DFT results

Crystal & Space group & Case & Functional & Remark & Result & lab value \\
\hline
Fe1 Ni1 Pt2 & P4/mmm, no. 123 & - & PBEsol & without LO-TO splitting & highest optical phonon frequency at Γ 235 1/cm & - \\
Ag1 Se2 Y1 & C2/m, no. 12 & - & r2SCAN & - & atomic volume 26.2 Å^3/atom & - \\
Pd3 Te2 & R32, no. 155 & - & optB88-vdW & - & atomic volume 21.9 Å^3/atom & - \\
Ag1 Au2 In2 Sn1 & P$\bar{4}$m2, no. 115 & -2.25% biaxial strain in the (001) plane, other dimensions held & WC & - & calculated band gap 0.00 eV & - \\
Au3 Si1 & Cmmm, no. 65 & - & r²SCAN+SOC & - & atomic volume 17.1 Å^3/atom & - \\
As2 Rh3 & P$\bar{3}$m1, no. 164 & - & HSE06 & doubtful: the cell is unstable against strain in DFT & C11 62.27 GPa; C12 406.4 GPa; C13 148.8 GPa; C33 211.3 GPa; C44 -203.1 GPa & - \\
ordered NaMgP$_{0.5}$As$_{0.5}$ & P4mm, no. 99 & - & PBEsol on HSE06 bands with spin–orbit coupling & - & 300 K electron mobility averaged over x, y and z 233.0 cm²/Vs; electron mobility perpendicular to the c axis at 300 K 257.1 cm²/Vs; electron mobility μ$_{e}$ in the c direction at 300 K 184.9 cm²/Vs; directionally averaged hole mobility at 300 K 17.00 cm²/Vs; hole mobility perpendicular to the c axis at 300 K 21.85 cm²/Vs; hole mobility along the c axis at 300 K 7.292 cm²/Vs & - \\
ordered CaCuSb$_{0.25}$As$_{0.75}$ & I4mm, no. 107 & at 5 GPa & PBEsol & - & frequency of the lowest Γ-point optical mode (negative values denote imaginary frequencies) 73.88 1/cm & - \\
Mg2 N2 Ni1 & Fmmm, no. 69 & - & optB88-vdW & - & electronic density of states near the Fermi level (within about 0.4 eV) 0.449 states/eV per atom; largest single-site spin moment (m$_{max}$) 0.782 μ_B & - \\
Hf2NbTiN4 & Pmm2 & - & LAK & - & electronic density of states near the Fermi level (within about 0.2 eV) 0.342 states/eV per atom & - \\
ordered Cd$_{0.25}$Mg$_{0.75}$S$_{0.75}$Se$_{0.25}$ & Pmm2, no. 25 & - & r²SCAN+D3(BJ) & without LO-TO splitting & highest optical phonon frequency at Γ 389 1/cm & - \\
stannite-type Cu$_{2}$CoGeSe$_{4}$ & - & - & r2SCAN & - & cell parameter a 5.541 angstrom; c-axis lattice parameter 11.10 angstrom; D$_{calc}$ 5.598 g/cm^3; mean nearest-neighbour distance 2.393 angstrom & density 5.55 g/cm³ (tetragonal, experimental density) \\
lautite (CuAsS) & - & - & TM & doubtful: it includes the strain energy of another functional's geometry & E$_{f}$ -0.12 eV atom⁻¹ & formation enthalpy -64.11 kJ/mol (298 K, EMF with Cu+ solid electrolyte) \\
Ca1 F6 K2 Na1 & Fm$\bar{3}$m, no. 225 & at 6 GPa & PET-MAD-S 1.6 (machine-learned potential) & without LO-TO splitting & highest optical phonon frequency at Γ 548 1/cm & - \\
platinum ditelluride & P$\bar{3}$m1, no. 164 & -1.6% biaxial strain in the (0001) plane & r2SCAN & without LO-TO splitting & highest optical phonon frequency at Γ 175 1/cm & - \\
Cu1 Ga2 Li1 Se4 & I$\bar{4}$, no. 82 & -0.75% uniaxial strain along [110] & PBEsol & - & atomic volume 22.0 Å^3/atom & - \\
Mg2SSe & P-4m2 & - & HSE06+BSE & - & index of refraction at 589 nm (excitons included) 2.354 & - \\
HfZrTi8Mn2 & P-1 & - & r²SCAN+rVV10 & - & electronic density of states near the Fermi level (within about 0.4 eV) 0.854 states/eV per atom & - \\
B3N2P & I-4m2 & +1.5% biaxial strain in the (110) plane & GFN1-xTB (tight binding) & - & ΔE vs. the undeformed cell 6.175 meV per atom; average in-plane stress (tensile positive) 8.295 GPa & - \\
AgAlCl3Br & P1 & - & r²SCAN+D3(BJ)-ATM & - & mean high-frequency relative permittivity 2.739; polarization-averaged long-wavelength refractive index 1.655 & - \\
Cd2Hg2ZnSe5 & R3m & +2.4% biaxial strain in the (10-10) plane & r²SCAN0 & doubtful: the step to a band edge, which was taken from another method's bands, may not hold here & calculated direct band gap 1.274 eV & - \\
zincblende gallium nitride & F$\bar{4}$3m, no. 216 & - & PBEsol & - & VRH shear modulus G 106.4 GPa; polycrystalline Young's modulus (Hill) 268.5 GPa; C11 270.3 GPa; C12 147.0 GPa; C44 153.3 GPa; ν$_{H}$ 0.262 & C11 285 GPa (4.7 K, picosecond acoustics); GaN (F-43m): Young's modulus 293 GPa (film, Berkovich nanoindentation), C12 149 GPa (film, 515 nm, 295 K, surface Brillouin scattering), C44 157.7 GPa (film, 515 nm, 295 K, surface Brillouin scattering); GaN (P63mc): shear modulus 118 GPa, Poisson's ratio 0.183 (298 K) \\
Fe2 Gd1 Si2 & I4/mmm, no. 139 & on the lattice of LaFe2Si2 & TM & - & magnetic moment per atom 1.38 μ_B/atom & - \\
Cs2 Pb1 S1 Se3 Zn2 & Cm, no. 8 & - & r2SCAN & - & calculated direct band gap 1.962 eV & - \\
antiperovskite Cr$_{3}$GaN & Pm$\bar{3}$m, no. 221 & - & PBEsol & - & bulk modulus 262 GPa & - \\
O8 Sc1 V2 Y1 & I$\bar{4}$, no. 82 & -0.75% biaxial strain in the (001) plane & PET-MAD-S 1.6 (machine-learned potential) & - & ΔE vs. the undeformed cell 1.165 meV per atom; average in-plane stress (tensile positive) -2.261 GPa & - \\
gamma-Sr$_{2}$GeSe$_{4}$ & - & -2.25% biaxial strain in the (001) plane, other dimensions held & HSE06 & - & calculated band gap 2.63 eV & unstrained Sr2GeSe4 (Ama2): band gap 2.0 eV (optical) \\
S2 Se2 Sn3 Te2 & P3m1, no. 156 & - & rVV10 & without LO-TO splitting & highest optical phonon frequency at Γ 267 1/cm & - \\
Al1 O3 Sb1 & R3m, no. 160 & - & M06-HF & - & calculated direct band gap 10.67 eV & - \\
Mg2 O1 S3 & P2$_{1}$, no. 4 & - & BLYP & - & hole effective mass (harmonic mean over directions) 1.185 mₑ; formation energy referenced to the Pa$\bar{3}$ phases of MgO$_{2}$ and MgS$_{2}$ 39.21 meV per atom & - \\
ordered Sn$_{0.25}$Ge$_{0.375}$Si$_{0.375}$ & R3m, no. 160 & - & HSE06 & - & atomic volume 24.6 Å^3/atom & - \\
orthorhombic platinum silicide & - & -1.5% biaxial strain in the (100) plane & HSE06 & - & calculated band gap 0.00 eV & unstrained PtSi (B31, Pnma): band gap 0 eV (a metal, no gap) \\